Calculated properties

| compound | symmetry | case | functional | calculated smallest valence-to-conduction band gap at the same k-point [eV] | experimental value |
|---|---|---|---|---|---|
| GeSi2O6 | C2 | - | GW (G0W0 from PBEsol) | 8.023 | - |
| ordered In0.5Sc0.5N | P3m1 | +2% (0001) biaxial strain | PBE0 | 3.140 | - |
| cadmoselite (CdSe) | - | +1.2% (0001) biaxial strain | hybrid DFT (HSE06) | 1.136 | CdSe (P63mc): band gap 1.75 eV (n-type) |
| ordered CdS0.875Se0.125 | P3m1 | +1.5% [1-100] uniaxial strain | DFT (LDA) | 0.535 | - |
| InYAl2N4 | P-42m | - | DFT (PBE) | 1.773 | - |
| AlAs6Ga2In3 | P3m1 | - | hybrid DFT (HSE06) | 0.791 | - |
| O3SnZn | C2/m | +3% [001] uniaxial strain | PBE+D3 | 0.618 | unstrained O3SnZn (R-3): band gap 3.7 eV (powder, optical absorption) |
| Mg3O5Sn2 | I4/mmm | - | DFT (PBE) | 1.220 | - |
| AlO3Y | R32 | - | GW (G0W0 from PBE) | 6.162 | - |
| ordered In0.5Al0.5N | Cm | +3.6% [010] uniaxial strain | DFT (PBE) | 1.034 | In0.5Al0.5N (alloy, wurtzite, P63mc): optical gap 2.56 eV (film, sputtered on sapphire, degenerate n-type 10^20-10^21 cm-3, Burstein-Moss shifted) |
| O8ScTaZr2 | I-4 | - | DFT (PBE) | 3.812 | - |
| Mg2N2Sr | P-3m1 | - | DFT (PBEsol) | 1.669 | - |